First-principles data

r2SCAN+rVV10 run on Mn(CN2)2 [P-3m1] finished: maximum on-site magnetic moment = 2.82 Bohr magnetons, magnetic polarization J = 0.00 T, E(lowest non-FM order) − E(FM) = -31 meV per magnetic atom
r2SCAN+U run on Fe3PdF12 [C2/c] finished: maximum on-site magnetic moment = 4.07 Bohr magnetons, magnetic polarization J = 0.00 T, E(lowest non-FM order) − E(FM) = -60.9 meV per magnetic atom
DFT-r2SCAN run on Gd3Sn [Pm-3m] finished: maximum on-site magnetic moment = 7.64 Bohr magnetons, magnetic polarization J = 2.39 T, magnitude of the spin polarisation P at the Fermi energy = 46 %, E(lowest non-FM order) − E(FM) = 50.5 meV per magnetic atom
r2SCAN+U+rVV10 run on SrFeAlO4 [C2/m] finished: maximum on-site magnetic moment = 3.90 Bohr magnetons, magnetic polarization J = 0.00 T, E(lowest non-FM order) − E(FM) = -69 meV per magnetic atom
DFT-r2SCAN run on Mn4Ir7Ge6 [Im-3m] (remark: the magnetic order is undecided) finished: maximum on-site magnetic moment = 4.19 Bohr magnetons, magnetic polarization J = 0.83 T, magnitude of the spin polarisation P at the Fermi energy = 34 %, E(lowest non-FM order) − E(FM) = 1 meV per magnetic atom; vs expt.: ordered moment = 4.11 μB (for Mn, 10 K, neutron powder diffraction)
r2SCAN+U run on Mn(PF6)F [Imma] finished: maximum on-site magnetic moment = 4.10 Bohr magnetons, magnetic polarization J = 0.00 T, E(lowest non-FM order) − E(FM) = -12 meV per magnetic atom
DFT-PBE run on Mo4CrB14 [R-3m] finished: maximum on-site magnetic moment = 1.65 Bohr magnetons, magnetic polarization J = 0.00 T, magnitude of the spin polarisation P at the Fermi energy = 0.0 %, E(lowest non-FM order) − E(FM) = -2 meV per magnetic atom
DFT-r2SCAN run on ThCoB4 [I4/mmm] (remark: the magnetic order is undecided) finished: maximum on-site magnetic moment = 0.82 Bohr magnetons, magnetic polarization J = 0.12 T, magnitude of the spin polarisation P at the Fermi energy = 33 %, E(lowest non-FM order) − E(FM) = 2 meV per magnetic atom
r2SCAN+rVV10 run on MnGa2F8 [P-1] (remark: the magnetic order is undecided) finished: maximum on-site magnetic moment = 4.17 Bohr magnetons, magnetic polarization J = 0.00 T, E(lowest non-FM order) − E(FM) = 0.0 meV per magnetic atom
DFT-HSE06 run on RbPdF3 [R-3m] finished: maximum on-site magnetic moment = 1.50 Bohr magnetons, magnetic polarization J = 0.26 T
DFT-PBE run on Li10Mn2O7 [C2] finished: maximum on-site magnetic moment = 3.57 Bohr magnetons, magnetic polarization J = 0.00 T, E(lowest non-FM order) − E(FM) = -311 meV per magnetic atom
DFT-PBE run on orthorhombic perovskite LaMnO3 finished: maximum on-site magnetic moment = 3.28 Bohr magnetons, magnetic polarization J = 0.76 T, magnitude of the spin polarisation P at the Fermi energy = 96 %, E(lowest non-FM order) − E(FM) = 7 meV per magnetic atom; vs expt.: ordered moment = 3.7 μB (orthorhombic, for Mn, 4.2 K)